DFT results

At the optB88-vdW+SOC level, BaH$_6$V (R$\bar{3}$) shows a net spin moment of 0.13 μ_B/atom.
At the r²SCAN+D3(BJ) level, C$_{16}$H$_8$Br$_2$As$_2$O$_2$ (P2$_1$/c) (remark: doubtful: the cells may differ in a second way, such as a distortion that only some of them made, so their differences needn't come from the stated change) shows a minimum optical phonon frequency ω$_{min}$ at the Γ point (imaginary modes negative) of -35.41 cm⁻¹.
At the vdW-DF-cx level, Cl (Cmce) (at 1.5 GPa) (remark: without LO-TO splitting) shows a highest phonon wavenumber at q = 0 (without LO–TO splitting) of 432 cm⁻¹. Measurements on Cl (Cmce) at ambient pressure find a highest zone-centre phonon of 539 cm⁻¹ (Raman spectroscopy).
According to rVV10, triclinic rubrene (C$_{42}$H$_{28}$) (P$\bar{1}$) (remark: doubtful: the cell isn't fully relaxed) has a m$_e$* of 4.62 m_0.
According to r²SCAN, AgCu$_8$ (P$\bar{3}$1m) (+1% uniaxial deformation along [1$\bar{1}$00]) has a strain energy of 0.585 meV/atom and a uniaxial stress σ (positive in tension) of 1.606 GPa.
At the evGW0@r²SCAN level, CdPb$_2$S$_2$Se (Imm2) ([001]–[100] shear strain: +0.75%) shows a calculated minimum direct band gap of 1.655 eV.
According to GGA-PBEsol, AgCaGe (P6$_3$/mmc) has a minimum optical phonon frequency ω$_{min}$ at the Γ point (imaginary modes negative) of -36.31 cm⁻¹.
According to DD-RSH-CAM, C$_8$H$_{24}$In$_2$N$_2$ (P2$_1$/c) (lattice parameters set to C$_8$H$_{24}$Al$_2$N$_2$ values) has a calculated VBM–CBM gap of 7.45 eV.
At the r²SCAN level, AlAu$_3$Ge$_4$Sr$_2$ (P$\bar{4}$m2) (+1.6% uniaxial deformation along [001]) shows an a-axis length of 4.333 Å, a cell length c of 11.31 Å, a ρ of 8.472 g/cm3, a mean nearest-neighbour distance of 2.751 Å, a min. Al–1NN distance of 2.659 Å and a longest center-to-vertex distance in the Al coordination polyhedron of 2.659 Å.
According to HSE, Al$_4$Ga$_3$InN$_8$ (P3m1) has an a-axis length of 3.181 Å, a cell length c of 20.72 Å, a ρ of 4.973 g/cm3, a mean nearest-neighbour distance of 1.915 Å, a min. Al–1NN distance of 1.867 Å and a longest center-to-vertex distance in the Al coordination polyhedron of 1.923 Å.
At the mBEEF level, As$_2$Cd (I4$_1$22) ((110)-plane biaxial strain: +1%) shows a threshold energy for strong absorption (10 per micrometer) of 1.804 eV, a spectral reflectance at 589 nm of 42.43 %, a RI at 589 nm of 4.532, an extinction coefficient k at 589 nm of 0.942, a RI at 193 nm of 1.278 and an extinction coefficient k at 193 nm of 2.199.
At the r²SCAN level, As$_3$Ga$_4$In$_3$N$_4$ (R3m) shows a ρ of 6.002 g/cm3, a mean nearest-neighbour distance of 2.159 Å, an a-axis length of 3.670 Å, a cell length c of 64.35 Å and an average N-site bond length (4 nearest neighbors) of 2.163 Å.